Within LDA, WTiCSi (R3m) (remark: doubtful: it includes the strain energy of another functional's geometry) is found to have a ΔH_f of -0.43 eV atom⁻¹.

Within TPSS, Hf₂ZrSnO₈ (Amm2) (remark: doubtful: it includes the strain energy of another functional's geometry) is found to have a ΔH_f of -3.07 eV atom⁻¹.

Within PBEsol+D3(BJ), In₂AlAs₃ (P3m1) (remark: doubtful: it includes the strain energy of another functional's geometry) is found to have a ΔH_f of -0.19 eV atom⁻¹.

Within MACE-MPA-0+D3(BJ) (machine-learned potential), Hf2S3Se (P-3m1) is found to have a ΔH_f of -1.62 eV atom⁻¹.

Within MACE-MPA-0 (machine-learned potential), Cd₄AgGaO₆ (P2/m) is found to have a ΔH_f of -1.10 eV atom⁻¹.

wurtzite silicon carbide (wurtzite-type initial configuration) was studied in r2SCAN+rVV10 (remark: doubtful: it includes the strain energy of another functional's geometry), where its ΔH_f equals -0.36 eV atom⁻¹. When SiC (β, cubic, F-43m) is measured, the formation enthalpy is -65.3 kJ/mol (298 K).

rock-salt YTe (Fm-3m) was studied in LAK, where its ΔH_f equals -1.30 eV atom⁻¹.

Within PBEsol, Ba₂La₂CuO₆ (I4/mmm) is found to have a ΔH_f of -2.57 eV atom⁻¹.

Mg₂HfSiO₆ (R3) was studied in SevenNet-0 (machine-learned potential), where its ΔH_f equals -2.92 eV atom⁻¹.

beta-tridymite SiO2 (P63/mmc) was studied in PBE, where its ΔH_f equals -2.80 eV atom⁻¹. In experiments on SiO2 (P3121), the formation enthalpy is -910.9 kJ/mol (298 K, Kubaschewski thermochemical tables).

Within PBEsol, NaLaZr₂O₆ (P4/mmm) is found to have a ΔH_f of -3.21 eV atom⁻¹.

Ge₅Si₃ (Pmm2) was studied in PBEsol, where its ΔH_f equals 0.01 eV atom⁻¹.